Simulation summary

## monoclinic Sn<sub>4</sub>Cu<sub>3</sub>Pt (P2/m), substitutional Zn on the Cu site (site 3 of 3), 8.33% Zn-doped
PBE results
lattice constant a: 5.213 Å
lattice constant b: 4.248 Å
lattice constant c: 7.209 Å
mean distance from the doped site to its 8 nearest neighbours: 2.763 Å
change in volume per atom: 0.833 %

## β-Si<sub>3</sub>N<sub>4</sub> (P6<sub>3</sub>/m), substitutional Ga on the Si site, 8.33% Ga-doped
PBEsol results
lattice constant a: 7.682 Å
lattice constant c: 2.929 Å
mean distance from the doped site to its 4 nearest neighbours: 1.871 Å
change in volume per atom: 2.194 %

## monoclinic Sn<sub>2</sub>HgAu<sub>9</sub> (C2)
PBE results
lattice constant a: 9.147 Å
lattice constant b: 5.265 Å
lattice constant c: 10.05 Å
density: 15.81 g/cm³
mean distance to the nearest neighbour: 2.915 Å
β of the conventional cell: 106.5 °

## monoclinic ordered Mg<sub>0.5</sub>Zn<sub>0.5</sub>O (Cm)
r²SCAN results
lattice constant a: 21.36 Å
lattice constant b: 3.264 Å
lattice constant c: 5.617 Å
β of the conventional cell: 105.1 °

## TiTaSi2 (R-3m), Zr substituting for Ta, 25% Zr
r²SCAN results
lattice constant a: 3.635 Å
lattice constant c: 17.81 Å
mean distance from the doped site to its 6 nearest neighbours: 2.635 Å
change in volume per atom: 1.983 %

## orthorhombic ordered W<sub>0.75</sub>Mo<sub>0.25</sub>Si<sub>2</sub> (Pmmm), substitutional Al on the Si site (next to 5 Si and 5 W), substitution level 1/16
PBE results
lattice constant a: 3.225 Å
lattice constant b: 6.459 Å
lattice constant c: 7.918 Å
mean distance from the doped site to its 10 nearest neighbours: 2.651 Å
change in volume per atom: 0.644 %

## TaNbAsP (Imm2)
PBEsol results
lattice constant a: 3.345 Å
lattice constant b: 3.406 Å
lattice constant c: 11.44 Å

## tetragonal FeLaSi (P4/nmm)
PBEsol results
lattice constant a: 4.046 Å
lattice constant c: 7.023 Å
density: 6.438 g/cm³
mean distance to the nearest neighbour: 2.530 Å
shortest distance between two atoms: 2.303 Å
observed: a = 4.11, c = 7.16 Å (tetragonal layered 111-type, powder X-ray diffraction)

## 1T-MnLi<sub>2</sub>O<sub>2</sub>
PBEsol results
lattice constant a: 3.167 Å
lattice constant c: 5.235 Å
density: 3.681 g/cm³
mean distance to the nearest neighbour: 1.996 Å
shortest distance between two atoms: 1.936 Å
observed: a = 3.195, c = 5.303 Å (diffraction)

## cubic perovskite ZnKF<sub>3</sub>, substitutional Ag on the Zn site, substitution level 1/8
PBE results
lattice constant a: 4.168 Å
mean distance from the doped site to its 6 nearest neighbours: 2.216 Å
change in volume per atom: 2.930 %

## monoclinic Al<sub>2</sub>NiPt (P2<sub>1</sub>)
PBEsol results
lattice constant a: 4.727 Å
lattice constant b: 4.761 Å
lattice constant c: 4.731 Å
density: 9.600 g/cm³
mean distance to the nearest neighbour: 2.456 Å
β of the conventional cell: 90.46 °

## orthorhombic ordered Zr<sub>0.75</sub>Hf<sub>0.25</sub>O<sub>2</sub> (Amm2)
PBE results
lattice constant a: 3.615 Å
lattice constant b: 7.226 Å
lattice constant c: 10.54 Å

## tetragonal Au<sub>4</sub>Mn (I4/m)
PBEsol results
lattice constant a: 6.429 Å
lattice constant c: 3.958 Å
density: 17.11 g/cm³
mean distance to the nearest neighbour: 2.812 Å
shortest distance between two atoms: 2.810 Å
observed: a = 6.45, c = 4.03 Å (D1a), density = 16.7 g/cm³ (ordered tetragonal)

## tetragonal Ti<sub>2</sub>CN (P4/mmm)
PBE results
lattice constant a: 3.032 Å
lattice constant c: 4.290 Å

## C49 HfSi2 (Cmcm)
PBEsol results
lattice constant a: 3.652 Å
lattice constant b: 14.36 Å
lattice constant c: 3.637 Å
observed: a = 3.677, b = 14.55, c = 3.649 Å (X-ray diffraction, on the paper's own axes)

## cubic In<sub>2</sub>Ni (Fm-3m)
r²SCAN results
lattice constant a: 6.170 Å

## orthorhombic Ti<sub>2</sub>ZrPb<sub>3</sub>O<sub>9</sub> (Pmm2), substitutional N on the O site (site 1 of 6), 11.1% N-doped
PBE results
lattice constant a: 4.014 Å
lattice constant b: 11.84 Å
lattice constant c: 4.513 Å
mean distance from the doped site to its 2 nearest neighbours: 2.091 Å
change in volume per atom: -0.384 %

## orthorhombic Si<sub>5</sub>C (Imm2)
PBEsol results
lattice constant a: 3.541 Å
lattice constant b: 10.82 Å
lattice constant c: 5.092 Å
density: 2.595 g/cm³
mean distance to the nearest neighbour: 2.061 Å
shortest distance between two atoms: 1.907 Å

## SnSi3O8 (Immm), Bi substituting for Sn, 1 in 4
r²SCAN results
lattice constant a: 5.682 Å
lattice constant b: 6.050 Å
lattice constant c: 6.308 Å
mean distance from the doped site to its 6 nearest neighbours: 2.105 Å
change in volume per atom: 2.018 %

## Pt2SSe3 (Cm)
r2SCAN+D3(BJ) results
lattice constant a: 12.23 Å
lattice constant b: 3.683 Å
lattice constant c: 6.377 Å
density: 8.927 g/cm³
mean distance to the nearest neighbour: 2.456 Å
β of the conventional cell: 121.4 °

## tetragonal ordered W<sub>0.5</sub>Mo<sub>0.5</sub>O<sub>3</sub> (P4/nmm), substitutional F on the O site (next to 1 W), substitution level 1/24
PBEsol results
lattice constant a: 5.314 Å
lattice constant c: 7.847 Å
mean distance from the doped site to its nearest neighbour: 1.968 Å
change in volume per atom: -0.661 %

## alpha-Sr3P2O8 (R-3m), F substituting for O (2-fold site), 12.5% F
r²SCAN results
lattice constant a: 5.396 Å
lattice constant c: 20.33 Å
mean distance from the doped site to its nearest neighbour: 2.268 Å
change in volume per atom: 3.365 %

## PbCdSeTe (R3m)
PBEsol results
lattice constant a: 4.272 Å
lattice constant c: 20.82 Å

## Ba3CdTa2O9 (P-3m1), Nb substituting for Ta, 1 in 4
PBE results
lattice constant a: 5.950 Å
lattice constant c: 7.356 Å
mean distance from the doped site to its 6 nearest neighbours: 2.024 Å
change in volume per atom: -0.042 %